Simulation summary

NiSn (#191) | PBE | atomic volume: 17.6 Å³/atom [measured: NiSn (P63/mmc): volume = 18.18 Å³/atom (diffraction)]
CsCrI3 (#60) | r²SCAN+rVV10 | largest altermagnetic band splitting: 0.01 eV | mean altermagnetic spin-splitting energy ⟨ΔE⟩: 0.001 eV | altermagnetic (AM) stabilisation energy ΔE = min(E_non-AM) − min(EAM): 2.9 meV per magnetic atom
KMnSe2 (#119) | PBE | atomic volume: 27.0 Å³/atom
Ag2PdF6 (#162) | r²SCAN+rVV10 | magnetic moment: 0.00 μ_B/atom